Compound; Symmetry; Functional; Result; experiment
clinoenstatite (MgSiO3); P21/c; r²SCAN; "high-frequency dielectric constant 2.74; frequency of the lowest-lying optical mode 123 cm-1; maximum phonon frequency ω_max at Γ (with NAC) 1156 cm-1; polar coupling factor 1/ε(∞) − 1/ε(0) 0.220"; MgSiO3 (Pbca): electronic permittivity = 2.66 (along c, 60 K, polarised infrared reflectance)
SrSc2O4; Cmcm; PBE0; "high-frequency dielectric constant 3.91; min. optical phonon freq. (Γ point) 96 cm-1; maximum phonon frequency ω_max at Γ (with NAC) 710 cm-1"; -